Calculations on Si2CGe (space group No. 186) with HSE yield a cell volume per atom of 15 Å3/atom.

Calculations on Ca2SeS (space group No. 166) with GGA-PBEsol yield a cell volume per atom of 24 Å3/atom.

Calculations on SnGaAl5 (space group No. 123) with PET-OMAD-S (machine-learned potential) yield a cell volume per atom of 19 Å3/atom.

Calculations on γ-Si3N4 (space group Fd-3m) (+1.5% uniaxial strain along [111]) with r²SCAN yield a cell volume per atom of 8 Å3/atom. Experiment gives unstrained Si3N4 (P63/m) a volume of 10.39 Å³/atom (200 K, diffraction).